First-principles data

DFT-PBEsol gives Cd$_{2}$MgSe$_{6}$Zn$_{3}$ (space group P31m) (uniaxially strained by +2.4% along [1$\bar{1}$00], zero transverse strain) an electron band mass of 0.10 mₑ.

DFT-r2SCAN gives Na$_{2}$O$_{3}$Zn$_{2}$ (space group P4$_{3}$2$_{1}$2) (ε$_{biax}$ = -1% in the (100) plane) an average volume per atom of 12.6 Å³ per atom. Experiment gives unstrained Na2O3Zn2 (P21/c) a volume of 12.91 Å³/atom (diffraction).

HSE06@PBE gives wurtzite BAs (space group P63mc) a calculated E$_{g}$^dir of 2.992 eV. Experiment gives BAs (F-43m) a smallest direct gap of 4.12 eV (298 K, ellipsometry).

rev-vdW-DF2 predicts that rammelsbergite (As$_{2}$Ni) (ε$_{biax}$ = +1.6% in the (001) plane) has an average volume per atom of 17.1 Å³ per atom. When unstrained As2Ni (Pnnm) is measured, the volume is 16.29 Å³/atom (diffraction).

GFN1-xTB (tight binding) predicts that Co$_{3}$NiSi$_{8}$ (space group Cmmm) (uniaxial strain ∥ [100]: +1%) has an average volume per atom of 13.9 Å³ per atom.

DFT-r2SCAN gives AlIn$_{3}$N$_{7}$Sc$_{3}$ (space group Cm) (ε$_{biax}$ = +2% in the (001) plane) an average volume per atom of 11.9 Å³ per atom.

DFT-PBE predicts that NaLiFe4O6 (space group P-3m1) has an E$_{f}$ of -1.28 eV per atom.

SevenNet-0+D3(BJ) (machine-learned potential) gives chair graphane (CH) an average volume per atom of 5.9 Å³ per atom.